Q: What does HSE06 give for Ba$_{2}$Bi$_{2}$O$_{2}$Se$_{3}$ [C2/m]?
A: The computed VBM–CBM gap is 1.9 eV.

Task: estimate the HSE06 result for PtPdSi$_{4}$ [P4/mmm].
Answer: volume 16 Å³/atom

Task: estimate the GAM result for Ge$_{3}$Sn$_{6}$C [R3m].
Answer: volume 30 Å³/atom

Task: estimate the r2SCAN result for Ba$_{2}$YZrO$_{6}$ [C2/m] (-2.4% equibiaxial strain in (001)).
Answer: lattice parameter along the a axis 10.27 Å, unit-cell edge length b 5.924 Å, length of lattice vector c 6.151 Å, ρ$_{calc}$ 5.909 g/cm^3, average nearest-neighbour interatomic distance 2.226 Å and shortest Zr–neighbor distance in the first coordination shell 2.084 Å

Task: estimate the LDA+U result for EuAs2O4I [P4/mmm].
Answer: magnetization M 0.7 μ_B/atom

Task: estimate the r2SCAN result for Li2IBr [I-42d].
Answer: mean high-frequency relative permittivity 2.873, directionally averaged long-wavelength refractive index 1.695 and birefringence Δn (n$_{e}$ − n$_{o}$) 0.003

Task: estimate the HISS result for ilmenite-type lithium metaniobate [R-3].
Answer: computed VBM–CBM gap 6.5 eV
Measurements on LiNbO3 (R3c) find an optical gap of 3.8 eV (single crystal, approximate, absorption edge at 330 nm).

Task: estimate the SevenNet-0 (machine-learned potential) result for magnesium gallium sulfide [Cmcm].
Answer: ΔH$_{f}$ -0.7 eV per atom

Task: estimate the PBEsol result for Ti$_{2}$ZnSn [P4/mmm].
Answer: bulk modulus B 120 GPa

Q: What does HSE06 give for Pt$_{2}$Au$_{3}$ [R-3m] (+2% equibiaxial strain in (0001))?
A: The electronic DOS in a window of about ±0.2 eV centered on the Fermi energy is 0.357 states/eV per atom and the average in-plane stress (tensile positive) is 5.302 GPa.

Q: What does Tersoff (force field) give for 4H-Ge [P63/mmc] (-0.8% uniaxial strain along [11-20])?
A: The volume is 23 Å³/atom.
Experiment gives unstrained Ge (Fd-3m) a volume of 22.63 Å³/atom (diffraction).

Q: What does r2SCAN give for CdHg$_{2}$S$_{3}$ [Cc]?
A: The minimum optical phonon frequency ω$_{min}$ at the Γ point (imaginary modes negative) is 21.55 cm^-1.

Q: What does HISS give for TlIn$_{3}$H$_{4}$Se$_{4}$ [P1]?
A: The computed lowest direct bandgap is 2.113 eV.

Task: estimate the PBEsol+D3(BJ) result for Ba4Sn2SeS7 [P1] (remark: doubtful: it includes the strain energy of another functional's geometry).
Answer: ΔH$_{f}$ -1.6 eV per atom

Task: estimate the vdW-DF2 result for PbSn$_{4}$S$_{5}$ [R-3m].
Answer: ΔH$_{f}$ -0.6 eV per atom

Q: What does LDA give for NiAs-type CrSe [P63/mmc] (remark: not the ground state)?
A: The electronic DOS in a window of about ±0.2 eV centered on the Fermi energy is 0.744 states/eV per atom, the avg. Fermi velocity v$_{F}$ is 3.348 10⁵ m/s, the spin polarization P close to the Fermi level is 2.07 % and the maximum local spin moment is 2.367 μB.
In the lab, CrSe (P63/mmc) shows an ordered moment of 2.9 μB (powder, for Cr, in the basal plane, neutron diffraction).

Q: What does r2SCAN give for BaHfRuAs2 [I-4m2] (on the lattice of BaTaRuAs2)?
A: The computed VBM–CBM gap is 0.0 eV.

Q: What does PBEsol give for ZrTa$_{2}$TiB$_{4}$ [Pmm2] (remark: without LO-TO splitting)?
A: The ω$_{max}$(Γ) is 710 cm^-1.

Q: What does r2SCAN give for CrMn$_{2}$Si [Fm-3m] (remark: without LO-TO splitting)?
A: The ω$_{max}$(Γ) is 389 cm^-1.

Task: estimate the r²SCAN+SOC result for Ti$_{3}$Nb$_{3}$C$_{4}$N$_{2}$ [P4mm].
Answer: ΔH$_{f}$ -1.1 eV per atom

Q: What does SevenNet-0 (machine-learned potential) give for Mg6HfZr2In3 [C2/m]?
A: The transverse sound velocity v$_{t}$ of the polycrystalline aggregate is 1.861 km/s and the Debye temperature from elastic wave velocities is 224.1 K.

Task: estimate the PBEsol result for AlMoSiN [P6$_{3}$mc].
Answer: ΔH$_{f}$ -0.1 eV per atom

Q: What does PET-MAD-S 1.6 (machine-learned potential) give for Y$_{2}$Ag$_{2}$TeSe$_{3}$ [Cm]?
A: The bulk modulus B is 51 GPa.

Task: estimate the PET-MAD-S 1.6 (machine-learned potential) result for Y$_{2}$ScGaN [P4/mmm].
Answer: minimum optical phonon frequency ω$_{min}$ at the Γ point (imaginary modes negative) 104.6 cm^-1